Cu4ScGa3O8 [#164]
functional: MACE-MPA-0 (machine-learned potential)
remark: without LO-TO splitting
top optical phonon: 679 cm-1

NaBaZrBiO6 [#216], (001)-plane biaxial strain: +0.5%
functional: PET-OMat-S (machine-learned potential)
energy relative to the unstrained cell: 0.691 meV/atom
mean in-plane stress, positive in tension: 1.470 GPa

AlN [Fm-3m]
functional: GW (G0W0@PBE)
calculated smallest direct gap: 7.431 eV
experiment: AlN (F-43m): smallest direct gap = 5.93 eV (film, spectroscopic ellipsometry)

Sr3PbTi2O9 [P-3m1]
functional: optB86b-vdW
calculated band gap: 2.69 eV

AgAsSe2 [#123]
functional: DFT (LDA)
density of states within about 0.2 eV of the Fermi level: 0.447 states/eV per atom

boron nitride [#194]
functional: r2SCAN+rVV10
volume: 8.9 Å³/atom
experiment: volume = 9.04 Å³/atom (diffraction)

Ruddlesden-Popper K3Mn2F7
functional: PBE+U
energy of formation: -3.02 eV/atom

tin disulfide [#87], +1.5% uniaxial deformation along [001], cell otherwise fixed
functional: SevenNet-0 (machine-learned potential)
energy relative to the unstrained cell: 1.637 meV/atom
uniaxial stress, positive in tension: 1.210 GPa

Gd2Mo2O7 [Fd-3m], +0.5% uniaxial strain along [001]
functional: DFT-PBEsol
volume: 12.4 Å³/atom

CuTlC2O6 [R-3]
functional: DFT-PBE
remark: doubtful
largest spin moment on one atom: 0.353 μB

CaMn3Sn4O12 [#204]
functional: DFT (r2SCAN)
net moment: 0.25 μB/atom

α-NaH2N [#70], +4.5% uniaxial deformation along [001], cell otherwise fixed
functional: PBEsol+D3(BJ)
mean electron mass: 0.40 m_e

fluorite-type nickel disilicide
functional: vdW-DF-cx
density of states within about 0.2 eV of the Fermi level: 0.297 states/eV per atom
mean Fermi velocity: 6.912 10⁵ m/s
shear modulus (Hill average): 49.82 GPa
Young's modulus (Hill average): 134.1 GPa
elastic constant C11: 186.1 GPa
elastic constant C12: 124.7 GPa

TiCuAl [P3m1]
functional: EAM (force field)
elastic constant C44: 28.69 GPa
Poisson's ratio (Hill average): 0.336
longitudinal speed of sound in a polycrystal: 5.230 km/s
transverse speed of sound in a polycrystal: 2.600 km/s
elastic Debye temperature: 346.7 K

SiTe3S [Cm]
functional: rev-vdW-DF2
energy of formation: 0.04 eV/atom

CsBrF [#139], (001)-plane biaxial strain: +1.5%
functional: DFT-PBE
mean electron mass: 1.58 m_e